Computed values

formula & space group & case & method & remark & result & experiment \\
\hline
LaBi2FeO6 & R3 & at 20 GPa & LAK & doubtful & hole eff. mass (directional harmonic avg.) 2.058 m_e & - \\
O8Ta3V & Cmmm & - & PET-OMat-S (machine-learned potential) & - & bulk modulus 182 GPa & - \\
SrSi2 & P4332 & - & DFT (PBEsol) & - & V/N 22.8 A^3/atom & volume 23.26 Å³/atom (diffraction) \\
GeSi7C8 & P3m1 & - & SevenNet-0 (machine-learned potential) & - & Hill shear modulus 119.8 GPa; Young's modulus (Voigt–Reuss–Hill average) 300.0 GPa; elastic stiffness constant C11 379.3 GPa; elastic stiffness constant C12 142.7 GPa; elastic stiffness constant C13 93.08 GPa; elastic stiffness constant C33 405.1 GPa & - \\
CoMnO6Sr2 & P4/mmm & -2% uniaxial strain along [110] & SevenNet-l3i5 (machine-learned potential) & - & V/N 12.0 A^3/atom & - \\
SSeW & R3m & - & r2SCAN+rVV10 & - & theoretical direct gap E_g,dir 1.846 eV & SSeW (alloy, P63/mmc): optical gap 1.77 eV (1 layer, micro-photoluminescence peak) \\
PbFCl-type zirconium oxide sulfide & - & -1% biaxial strain in the (001) plane & DFT (PBE) & - & V/N 13.7 A^3/atom & unstrained ZrOS (P213): volume 15.40 Å³/atom (diffraction) \\
Pd7Se2 & P2_1/c & -3.6% biaxial strain in the (010) plane & DFT (PBE) & - & theoretical bandgap 0.00 eV & - \\
CdMgTe3Zn & P3m1 & - & DFT (PBE) & - & lattice constant a 4.543 angstrom; c 11.20 angstrom; ρ 4.851 g/cm³; avg. NN distance r_NN 2.759 angstrom; shortest Mg–neighbor distance in the first coordination shell 2.796 angstrom; longest Mg–neighbour distance in the first coordination sphere 2.813 angstrom & - \\
O5SbTa & I4mm & - & DFT (PBE) & - & theoretical direct gap E_g,dir 1.475 eV & - \\
CsAg3S2 & C2/m & - & PBEsol+D3(BJ) & - & V/N 22.0 A^3/atom & volume 24.09 Å³/atom (diffraction) \\
ordered YSc0.5In0.5N2 & R3m & - & LAK & - & average electron effective mass 0.42 m_e & - \\
HfPtS2Se2 & Pm & +4.5% shear strain between [010] and [100] & PET-OMat-S+D3(BJ) (machine-learned potential) & - & energy relative to the unstrained structure 2.269 meV/atom; σ_shear 0.738 GPa & - \\
bismuth trichloride & Pm-3m & +2% biaxial strain in the (001) plane & DFT (PBEsol) & doubtful; without LO-TO splitting & highest optical phonon frequency at Γ 83 cm-1 & - \\
cubic K2SiF6 & Fm-3m & - & r2SCAN meta-GGA & - & V/N 14.4 A^3/atom & volume 14.99 Å³/atom (diffraction) \\
ordered AlP0.75As0.25 & P-4m2 & +2.25% biaxial strain in the (001) plane & DFT (PBE) & - & lattice constant a 4.023 angstrom; c 10.86 angstrom; ρ 2.606 g/cm³; avg. NN distance r_NN 2.419 angstrom; shortest As–neighbor distance in the first coordination shell 2.472 angstrom; longest As–neighbour distance in the first coordination sphere 2.472 angstrom & - \\